First-principles data

formula	symmetry	case	expt.	theory	remark	result
monoclinic ordered HfS1.75Se0.25	Cm, no. 8	atomically thin sheet, 1-layer-thick film	-	rev-vdW-DF2	doubtful: it includes the strain energy of another functional's geometry	formation energy -1.7 eV/atom
delafossite CuGaO2	-	P_Ga center, doped with 25% phosphorus	undoped CuGaO2 (R-3m): band gap 2.55 eV (powder, optical absorption)	hybrid DFT (HSE06)	-	computed widest gap near the Fermi level 2.405 eV; computed gap between filled and empty levels 2.405 eV
orthorhombic FeAl3Si2	Pbcn, no. 60	-	-	r²SCAN+rVV10	doubtful: it includes the strain energy of another functional's geometry	formation energy -0.2 eV/atom
Ti2Rh2Ni2GaAl	P-4m2	neutral Ga vacancy, 32-atom cell, from the pure elements	-	DFT (r2SCAN)	-	formation energy 2.5 eV
tetragonal Rb2CrCl4	I4/mmm, no. 139	(100) surface plane, 5.0 Å slab	-	r²SCAN+rVV10	-	ionization energy 4.3 eV
SrMnZrN3	-	slab cut parallel to the (110) plane, ca. 9 Å thick, in the ordered crystal's own setting, outermost Sr sites occupied by Ca	-	DFT (r2SCAN)	doubtful	ionization energy 3.3 eV
tetragonal ScZrGe	P4/nmm, no. 129	-	-	DFT (LDA)	-	density of states within about 0.2 eV of the Fermi level 0.783 states/eV per atom
α-Zn3BPO7	-	Se_O center (site 1 of 9), substituted fraction x = 1/28	-	hybrid DFT (HSE06)	-	lattice constant a 9.679 Å; lattice constant b 12.96 Å; lattice constant c 4.950 Å; mean distance from the doped site to its nearest neighbour 2.190 Å; change in volume per atom 1.941 %
orthorhombic IrRh	Pmmn, no. 59	(110) surface plane, 8.8 Å slab	-	DFT (r2SCAN)	-	density of states within about 0.2 eV of the Fermi level 1.230 states/eV per atom
tetragonal NbMnAu2	P4/mmm, no. 123	-	-	BEEF-vdW	-	density of states within about 0.4 eV of the Fermi level 0.746 states/eV per atom; largest spin moment on one atom 3.744 μB
cubic NaAg3S2	Fd-3m, no. 227	Ni_Ag center, substituted fraction x = 1/12	-	DFT (LDA)	doubtful: it includes the strain energy of another functional's geometry	substitution energy 0.9 eV
trigonal Cd5ZnSe6	P3m1, no. 156	-	-	DSH	-	computed widest gap near the Fermi level 1.800 eV; computed gap between filled and empty levels 1.800 eV
monoclinic TlZnCl3	C2/m, no. 12	(001) surface plane, 9.7 Å slab	-	DFT (PBEsol)	-	electron affinity 2.9 eV
orthorhombic perovskite YScO3	-	(001) surface plane, 5.4 Å slab	-	DFT (LDA)	-	electron affinity 2.9 eV
SrCaPtAu	-	slab cut parallel to the (110) plane, ~8 Å thick, outermost Au replaced by Cu	-	DFT (PBEsol)	-	mean distance to the nearest neighbour 2.999 Å; height between the outermost atoms 5.452 Å; distance from a replaced site to the nearest atom of the rest of the film 2.922 Å
tetragonal YSc3Cu4	P4/mmm, no. 123	V_Sc (q = 0) center (site 2 of 3), 32-atom cell, μ_i = μ_i(pure element)	-	DFT (r2SCAN)	-	formation energy 1.9 eV
monoclinic Al8PAs3Sb4	Pm, no. 6	V_Al (q = 0) center (site 5 of 8), 32 atoms/cell	-	PBEsol+D3(BJ)	-	largest spin moment on one atom 0.248 μB
orthorhombic Ge2N2O	Cmc2_1, no. 36	In_Ge center, substituted fraction x = 1/16	-	DFT (PBEsol)	-	net spin moment of the cell 1 μB; largest spin moment on one atom 0.185 μB
tetragonal Rh4Co	I4/m, no. 87	-	-	r²SCAN+rVV10	-	net magnetic moment 0.7 μB/atom
HfSn2S3Se3	-	Pb_Sn center (next to 4 S and 2 Se) in a sheet, doped with 16.7% lead	-	DFT (r2SCAN)	-	electron affinity 5.9 eV
tetragonal Zr2Ti2CrN5	I4mm, no. 107	-	-	DFT (PBEsol)	not the ground state	density of states within about 0.2 eV of the Fermi level 0.366 states/eV per atom; spin polarisation near the Fermi level -6.84 %; largest spin moment on one atom 2.177 μB
hexagonal Sr5Ga2Al3Sn	P-6m2, no. 187	Zn_Ga center, substituted fraction x = 1/6	-	DFT (PBEsol)	-	density of states within about 0.4 eV of the Fermi level 0.404 states/eV per atom
BeGeP2	Fdd2	-	-	mBJ	-	onset of strong absorption (10 per μm) 3.291 eV; reflectance at 589 nm 27.44 %; refractive index at 589 nm 3.200; extinction coefficient at 589 nm 0.000; refractive index at 193 nm 1.948; extinction coefficient at 193 nm 2.934
rhombohedral Ba2Au6ZnGa	R-3m, no. 166	(10-10) surface plane, 7.9 Å slab	-	hybrid DFT (HSE06)	-	computed band gap 0.0 eV